First-principles data

SrCa2YPd (P2/m)
functional: r²SCAN
a-axis lattice constant: 5.479 Å
cell parameter along the b axis: 5.781 Å
c-axis lattice parameter: 5.793 Å

Zr5Si4 (P6_3/mcm)
functional: r²SCAN
a-axis lattice constant: 8.225 Å
c-axis lattice parameter: 5.648 Å

IrMnCrSi (F-43m)
functional: PBEsol
remark: doubtful
a-axis lattice constant: 5.803 Å
calculated density: 11.12 g/cm^3
mean NN distance: 2.513 Å
separation of the closest pair of atoms: 2.513 Å

Al3GaInAs5 (Cm)
functional: r²SCAN
a-axis lattice constant: 13.49 Å
cell parameter along the b axis: 4.070 Å
c-axis lattice parameter: 9.980 Å

Ru2Sr3LiO9 (P-3), Ca_Sr (site 1 of 2), 1 of 9 replaced
functional: r²SCAN
a-axis lattice constant: 5.503 Å
c-axis lattice parameter: 6.771 Å
atomic volume change ΔΩ/Ω0: -0.594 %

stannite-type Cu2CdSiTe4, B incorporated on the Cu sublattice, on 1 of 8 sublattice sites
functional: r²SCAN
a-axis lattice constant: 6.130 Å
mean dopant–neighbour distance over the 4 closest atoms: 2.418 Å
atomic volume change ΔΩ/Ω0: 0.110 %

Co2TmB2C (I4/mmm)
functional: PBEsol
a-axis lattice constant: 3.460 Å
c-axis lattice parameter: 10.29 Å
calculated density: 8.642 g/cm^3
mean NN distance: 1.835 Å
separation of the closest pair of atoms: 1.496 Å
experiment: a = 3.473, c = 10.647 Å (polycrystal, 295 K, powder X-ray diffraction)

TaNbW2 (F-43m), Ti substituting for Nb, 1 in 8
functional: r²SCAN
a-axis lattice constant: 6.440 Å
mean dopant–neighbour distance over the 8 closest atoms: 2.793 Å
atomic volume change ΔΩ/Ω0: -0.248 %

PbFrSb (C2/m), Sn_Sb, 1 of 12 replaced
functional: r²SCAN
a-axis lattice constant: 14.62 Å
cell parameter along the b axis: 4.659 Å
c-axis lattice parameter: 9.230 Å
mean dopant–neighbour distance over the 3 closest atoms: 3.029 Å
atomic volume change ΔΩ/Ω0: -0.127 %

Nb4Ta2As3P3 (C2), Sb_P (next to 3 Nb and 3 Ta), 1 of 9 replaced
functional: r²SCAN
a-axis lattice constant: 4.830 Å
cell parameter along the b axis: 11.66 Å
c-axis lattice parameter: 7.617 Å
mean dopant–neighbour distance over the 6 closest atoms: 2.699 Å
atomic volume change ΔΩ/Ω0: 1.810 %

AlAu2Ca2, slab cut parallel to the (100) plane, film thickness ~15 Å, plane indexed on the ordered lattice
functional: PBEsol
a-axis lattice constant: 5.798 Å
cell parameter along the b axis: 7.890 Å
mean NN distance: 2.762 Å
vertical height h between the lowest and highest atoms: 12.91 Å

ScCuAlSn (Pmmm)
functional: r²SCAN
a-axis lattice constant: 4.099 Å
cell parameter along the b axis: 4.150 Å
c-axis lattice parameter: 4.175 Å
calculated density: 5.943 g/cm^3
mean NN distance: 2.917 Å
mean bond length at the Sn site for 12-fold coordination: 2.929 Å

1T-VS2 (P-3m1), In_V, 1 of 9 replaced
functional: r2SCAN+D3(BJ)
a-axis lattice constant: 3.337 Å
c-axis lattice parameter: 5.607 Å
mean dopant–neighbour distance over the 6 closest atoms: 2.541 Å
atomic volume change ΔΩ/Ω0: 3.950 %

24R-SiC (R3m), Li substituting for Si (site 4 of 8), 3.12% Li
functional: r²SCAN
a-axis lattice constant: 3.086 Å
c-axis lattice parameter: 60.59 Å
mean dopant–neighbour distance over the 4 closest atoms: 2.091 Å
atomic volume change ΔΩ/Ω0: 0.759 %

VPdAu (I4mm)
functional: r²SCAN
a-axis lattice constant: 2.768 Å
c-axis lattice parameter: 11.81 Å
calculated density: 13.01 g/cm^3
mean NN distance: 2.682 Å
separation of the closest pair of atoms: 2.642 Å

MoWAs2Br2 (P3m1), Se_Br (next to 3 Mo), 1 of 8 replaced
functional: r2SCAN+D3(BJ)
a-axis lattice constant: 3.295 Å
c-axis lattice parameter: 12.96 Å
mean dopant–neighbour distance over the 3 closest atoms: 2.507 Å
atomic volume change ΔΩ/Ω0: -0.619 %

wurtzite-stannite ZnCu2GeS4 (Pmn2_1), Bi_S (site 1 of 3), 1 of 16 replaced
functional: r²SCAN
a-axis lattice constant: 7.425 Å
cell parameter along the b axis: 6.587 Å
c-axis lattice parameter: 6.256 Å
mean dopant–neighbour distance over the 4 closest atoms: 2.623 Å
atomic volume change ΔΩ/Ω0: 3.189 %

Mo3TaSe7Te (Cm)
functional: r2SCAN+rVV10
a-axis lattice constant: 26.90 Å
cell parameter along the b axis: 3.377 Å
c-axis lattice parameter: 5.847 Å

Cu7Si (Fm-3m), As_Si, 1 of 4 replaced
functional: r²SCAN
a-axis lattice constant: 7.194 Å
mean dopant–neighbour distance over the 12 closest atoms: 2.590 Å
atomic volume change ΔΩ/Ω0: 1.157 %

K2Al2O3F2 (C2/m)
functional: HSE06
a-axis lattice constant: 11.29 Å
cell parameter along the b axis: 8.197 Å
c-axis lattice parameter: 6.150 Å
experiment: a = 11.217, b = 8.164, c = 6.123 Å (cell quoted from ICSD 421736, on the paper's own axes)

ZnRhScMg (F-43m)
functional: r²SCAN
a-axis lattice constant: 6.421 Å

SnCu3 (I4/mmm)
functional: r²SCAN
a-axis lattice constant: 3.892 Å
c-axis lattice parameter: 7.407 Å

CrTi2ZrN4 (P4/mmm), Nb substituting for Zr, 1 in 4
functional: PBEsol
a-axis lattice constant: 4.276 Å
c-axis lattice parameter: 4.282 Å
mean dopant–neighbour distance over the 6 closest atoms: 2.118 Å
atomic volume change ΔΩ/Ω0: -1.011 %

CsCl-type UAs
functional: PBEsol
a-axis lattice constant: 3.448 Å
calculated density: 12.68 g/cm^3
mean NN distance: 2.986 Å
separation of the closest pair of atoms: 2.986 Å
experiment: UAs (face-centred cubic, Fm-3m): density = 10.77 g/cm³